{"compound": "F6MoZn", "space_group": "R-3", "system": "(11-20) face, film thickness 13.0 Å", "method": "HSE12s", "valence band maximum below the vacuum level [eV]": 7.9}
{"compound": "CdPb2Se2Te", "space_group": "P-3m1", "system": "neutral interstitial H atom (H_i), cell size N_atoms = 24", "method": "HSE06", "calculated widest band gap in the vicinity of the Fermi level [eV]": 0.524, "calculated energy gap between occupied and unoccupied states [eV]": 0.000}
{"compound": "magnesium titanate", "space_group": "P-1", "system": "(010) face, film thickness 9.7 Å", "method": "r2SCAN", "surface formation energy [J/m^2]": 1.2}
{"compound": "CdK2O4Pb", "space_group": "P2/m", "system": "neutral vacant K site (Va_K) (site 1 of 2), cell size N_atoms = 32", "method": "HSE06", "calculated widest band gap in the vicinity of the Fermi level [eV]": 1.357, "calculated energy gap between occupied and unoccupied states [eV]": 0.428, "net spin magnetic moment per cell [μB]": 1, "max. atomic spin moment ms [μB]": 0.204}
{"compound": "magnesium orthotitanate", "space_group": "P4122", "system": "Ca incorporated on the Mg sublattice (Ca_Mg) (6-fold site), 1 out of 8", "method": "HSE06", "calculated widest band gap in the vicinity of the Fermi level [eV]": 5.074, "calculated energy gap between occupied and unoccupied states [eV]": 5.074}
{"compound": "wurtzite ZnTe", "space_group": "P63mc", "system": "Fe substituting for Zn, 5.56% Fe", "expt.": "ZnTe (P63mc): band gap 2.3 eV (nanostructure, micro-photoluminescence of single nanowires at room temperature)", "method": "CAM-B3LYP", "remark": "doubtful", "calculated widest band gap in the vicinity of the Fermi level [eV]": 4.877}
{"compound": "Ag3Al2LiSe8Sr2", "space_group": "P2", "method": "SevenNet-0 (machine-learned potential)", "remark": "doubtful: it relaxed to a cell whose proportions differ from the given one's by over 8%", "polycrystalline shear modulus in the Voigt-Reuss-Hill approximation [GPa]": 9.68, "E_VRH [GPa]": 26.29, "largest normal-mode wavenumber at the simulation cell's Brillouin-zone center [cm⁻¹]": 332.5, "mixing energy relative to SrAg2AlSe4 and SrLi2AlSe4 in the I222 structure [meV atom⁻¹]": -1.362, "Poisson's ratio (Voigt–Reuss–Hill average)": 0.357, "vL (polycrystal) [km s⁻¹]": 3.028}
{"compound": "Li6P2Te3Se5", "space_group": "P1", "method": "DD-r2SCANH", "calculated band gap [eV]": 2.6}
{"compound": "Au5CuSn6", "space_group": "P-31m", "method": "optB88-vdW", "remark": "doubtful: it includes the strain energy of another functional's geometry", "formation energy from the elements [eV/atom]": 0.0}
{"compound": "CaO8Ti4", "space_group": "R-3m", "system": "neutral vacant O site (Va_O) (site 1 of 2), pure-element reservoirs, 26-atom supercell", "method": "r2SCAN", "defect formation energy [eV]": 6.1}
{"compound": "La2In2Zn2TeSe5", "space_group": "Pm", "method": "HSE06", "electron band mass [m0]": 0.33}
{"compound": "CRhTi2", "space_group": "R-3m", "system": "(11-20) face, film thickness 5.9 Å", "method": "PBEsol", "DOS near EF (about ±0.2 eV) [states/eV per atom]": 0.615}
{"compound": "scandium oxybromide", "system": "neutral vacant Br site (Va_Br) in a sheet, cell size N_atoms = 24", "method": "TASK", "net spin magnetic moment per cell [μB]": 1, "max. atomic spin moment ms [μB]": 0.224}
{"compound": "AlOZr3", "space_group": "Cmcm", "method": "PBEsol", "calculated band gap [eV]": 0.0}
{"compound": "BrCs2N3", "space_group": "P4/mbm", "system": "neutral vacant Cs site (Va_Cs), cell size N_atoms = 24", "method": "r2SCAN", "calculated widest band gap in the vicinity of the Fermi level [eV]": 4.619, "calculated energy gap between occupied and unoccupied states [eV]": 0.108}
{"compound": "AcBiCs2Te4", "space_group": "P2/m", "method": "revPBE0", "calculated band gap [eV]": 2.7}